Task: estimate the GFN1-xTB (tight binding) result for PbNb6S16 (space group Amm2) (at 2 GPa) (remark: doubtful: it relaxed to a cell whose proportions differ from the given one's by over 8%).
Answer: density of states within about 0.4 eV of the Fermi level 0.754 states/eV per atom

Task: estimate the GGA-PBEsol result for Lu6AsS4 (space group Cmcm) (remark: without LO-TO splitting).
Answer: highest zone-center phonon 344 cm-1

Q: What does HSE give for MoC (space group P6_3/mmc)?
A: The volume is 10.2 Å³/atom.

Q: What does r²SCAN give for TlSnSbBr6 (space group P312) (-3.6% equibiaxial strain in (0001))?
A: The energy relative to the unstrained cell is 7.023 meV/atom and the mean in-plane stress, positive in tension is -0.778 GPa.

Task: estimate the r²SCAN result for AuPd2NiSn2 (space group P3m1).
Answer: volume 16.6 Å³/atom

Task: estimate the r²SCAN result for ordered ZnTe0.5S0.25Se0.25 (space group Cm).
Answer: volume 24.8 Å³/atom

Task: estimate the LDA result for Sc3CoPt2 (space group P4/mmm) (-0.75% equibiaxial strain in (001)).
Answer: density of states within about 0.2 eV of the Fermi level 0.629 states/eV per atom

Q: What does PBEsol+U+SOC give for Nd2InNO3 (space group I4mm)?
A: The largest spin moment on one atom is 2.804 μB and the largest orbital moment on one atom, in size is 2.187 μB.

Q: What does GGA-PBEsol give for TiMn2In (space group P4/mmm) (remark: doubtful)?
A: The formation energy is -0.02 eV/atom.

Task: estimate the HSE result for W5Mn (space group Cmmm).
Answer: calculated band gap 0.00 eV

Task: estimate the v2-sregTM result for Sr2CoO2Cl2 (space group I4/mmm).
Answer: density of states within about 0.2 eV of the Fermi level 0.129 states/eV per atom, spin polarisation near the Fermi level -43.27 % and largest spin moment on one atom 2.287 μB

Q: What does MS2 give for Ti6GaSi (space group P-6m2)?
A: The reflectance at 589 nm is 57.39 %, the refractive index at 589 nm is 3.527, the extinction coefficient at 589 nm is 3.551, the refractive index at 193 nm is 1.919 and the extinction coefficient at 193 nm is 2.521.

Q: What does r²SCAN give for FeCN2 (space group P-6m2)?
A: The magnetic moment is 0.00 μB/atom.

Task: estimate the WC result for Y2SiCrO8 (space group I-4) (at 6 GPa).
Answer: calculated smallest direct gap 1.047 eV

Task: estimate the r²SCAN result for VNbTaO6 (space group P4_2nm) (ferromagnetically ordered).
Answer: formation energy -2.94 eV/atom

Task: estimate the PET-OMat-S (machine-learned potential) result for PdCuO2 (space group R-3m).
Answer: shear modulus (Hill average) 39.50 GPa, Young's modulus (Hill average) 109.0 GPa, elastic constant C11 168.2 GPa, elastic constant C12 111.9 GPa, elastic constant C13 118.1 GPa and elastic constant C33 448.4 GPa

Q: What does GGA-PBEsol give for ordered Hf0.5Zr0.5IrCoPb (space group P-4m2)?
A: The magnetic moment is 0.25 μB/atom.

Task: estimate the LDA result for ordered In4.5Ga0.5Pb (space group P4/mmm).
Answer: calculated band gap 0.00 eV

Task: estimate the GGA-PBEsol result for Nb3InN (space group Cmcm) (remark: without LO-TO splitting).
Answer: highest zone-center phonon 591 cm-1

Q: What does r2SCAN+rVV10 give for ordered ZrS0.5Se1.25Te0.25 (space group P3m1) (-0.75% equibiaxial strain in (0001))?
A: The density of states within about 0.4 eV of the Fermi level is 0.195 states/eV per atom.

Task: estimate the HSE result for TiRuBr6 (space group P-31m) (+1% biaxial strain in the (0001) plane, other dimensions held).
Answer: calculated band gap 1.43 eV

Q: What does vdW-DF2 give for BaNi2Si (space group R3m)?
A: The density of states within about 0.2 eV of the Fermi level is 0.867 states/eV per atom.

Task: estimate the PBEsol+D3(BJ) result for InS (space group Pnnm).
Answer: calculated smallest direct gap 1.770 eV
Experimentally, it has a smallest direct gap of 2.58 eV (orthorhombic, single crystal, 10 K, optical absorption).

Q: What does HSE give for Ge3SeTe2 (space group Pmmn) (-1.2% uniaxial deformation along [100])?
A: The calculated band gap is 0.47 eV.